* KAsSe2 in Cc, on the r2SCAN+rVV10 structure: G₀W₀@HSE06 calculated least direct gap 3.13 eV
* orthorhombic Ba₂SmInSe₅ in Cmc2₁, r2SCAN+rVV10 optimized structure: B3LYP (remark: 4f levels left out) calculated least direct gap 2.27 eV
* rocksalt NaBr in Fm3̄m: revTPSS longitudinal speed of sound 3.35 km/s, transverse speed of sound 1.95 km/s, Debye temperature 214 K [expt.: longitudinal speed of sound = 3.28 km/s (at 298 K), transverse speed of sound = 1.885 km/s (298 K), Debye temperature = 224 K (NaCl structure, from elastic constants, near 0 K)]
* orthorhombic In₂Te₃ in Imm2: r2SCAN cohesive energy 2.76 eV per atom [expt.: In2Te3 (F-43m): cohesive energy = 2.72 eV per atom (heats of formation)]
* orthorhombic CsDyCdSe₃ in Cmcm: HSE06 (remark: 4f levels left out) calculated least direct gap 3.07 eV [expt.: band gap = 2.57 eV (single crystal, (010) face)]
* orthorhombic KH₃Se₂O₆ in Pbcn: revPBE+D3 calculated band gap 4.56 eV [expt.: optical gap = 4.88 eV (single crystal, 293 K, optical absorption edge)]
* orthorhombic Ba₃Dy₂P₄S₁₆ in Pbcn, r2SCAN-optimized structure: PBE0 (remark: 4f levels left out) calculated least direct gap 4.14 eV
* ordoñezite (ZnSb₂O₆): PBE0 calculated least direct gap 3.58 eV [expt.: band gap = 3.31 eV (single crystal, 295 K, UV-vis absorption edge)]
* cubic HgTe in F4̄3m: r2SCANh elastic constant C33 53.1 GPa, elastic constant C44 21.6 GPa, elastic constant C66 21.6 GPa [expt.: C44 = 21.2 GPa (cubic)]
* yellow-phase CsSnI₃ in Pnma, r2SCAN+rVV10 optimized structure: G₀W₀@r2SCAN, plus r2SCAN's shift by spin-orbit coupling calculated band gap 3.23 eV
* cubic PdIn in Pm3̄m: LAK longitudinal speed of sound 3.80 km/s, transverse speed of sound 1.72 km/s, Debye temperature 214 K
* hexagonal Ta₄AlC₃ in P6₃/mmc: r2SCAN, Reuss's bound at 300 K bulk modulus 242 GPa [expt.: bulk modulus = 261 GPa (high-pressure X-ray diffraction)]
* Rh2O3 in R-3c, on the r2SCAN structure: CAM-B3LYP calculated least direct gap 6.10 eV [expt.: Rh2O3 (III, Pbca): band gap = 1.2 eV]
* rocksalt TiC: OFR2 lattice constant a 4.318 Å [expt.: a = 4.332 Å (NaCl type)]
* pyrite FeS₂: PBE magnetic moment 0.00 μB/atom
* tetragonal BiCuOSe in P4/nmm: PBE0 lattice constant a 3.916 Å, lattice constant c 9.006 Å [expt.: a = 3.926, c = 8.918 Å (ZrCuSiAs-type tetragonal, ceramic, 300 K, XRD Rietveld refinement)]